DFT results

We ran MN12-SX on Hf4Ni4TlInSb2 [I-4] and found that its calculated bandgap energy is 0.54 eV.
We ran PBEsol on lithium silver gold bromide (Li₈AgAuBr₆) [Immm] and found that its calculated bandgap energy is 0.85 eV.
When C₁₀H₆N₄O₄ [Fmmm] is calculated with HSE06+D3(BJ), the calculated bandgap energy is 2.99 eV.
We ran r2SCAN on triuranium octaoxide [P3̄1m] (remark: doubtful) and found that its calculated bandgap energy is 0.00 eV. As measured, U3O8 (Amm2) has a band gap of 1.89 eV (film, UV-vis spectroscopy).
We ran sX-LDA on H₆SeSBr₂ [R3m] (under biaxial strain of -1% in the (0001) plane) and found that its calculated bandgap energy is 4.90 eV.
When MoWS3Se [R3m] is calculated with GFN1-xTB (tight binding) (remark: doubtful: it relaxed to a cell whose proportions differ from the given one's by over 8%), the calculated bandgap energy is 1.27 eV.
We ran DD-r²SCANH on NbOBr2 [C2/m] and found that its calculated bandgap energy is 1.99 eV.
We ran LDA on lead tin mercury selenide (Pb₃SnHgSe₅) [R3m] and found that its calculated bandgap energy is 0.16 eV.
We ran PBEsol on Hf3Nb3Ge2Si [P-62m] (on the lattice of Ti3Nb3Ge2Si) and found that its calculated bandgap energy is 0.00 eV.
When L12 SnPd₃ [Pm3̄m] (under biaxial strain of -1% in the (001) plane) is calculated with r2SCAN, the calculated bandgap energy is 0.00 eV.
When gadolinium disulfide [P2₁/c] is calculated with r2SCAN, the calculated bandgap energy is 0.22 eV.
We ran HSE06 on Hf₅TaAg₂ intermetallic [P4̄m2] (under uniaxial strain of +2.4% in the [001] direction, other dimensions fixed) and found that its calculated bandgap energy is 0.00 eV.
When lanthanum zirconium selenide (La₂Zr₂Se₇) [Fd3̄m] is calculated with M05, the calculated bandgap energy is 2.56 eV.
We ran mTASK on AlIn₅Sb₃As₃ [P3m1] (lattice parameters set to Ga₅AlSb₃As₃ values) and found that its calculated bandgap energy is 0.80 eV.
When Ca₂Sr₂Sb₂S [I4/mmm] is calculated with RS-DDH, the calculated bandgap energy is 1.34 eV.
We ran HSE06+D3(BJ) on niobium tin platinum selenide (NbSn₂PtSe₈) [P2/m] and found that its calculated bandgap energy is 0.00 eV.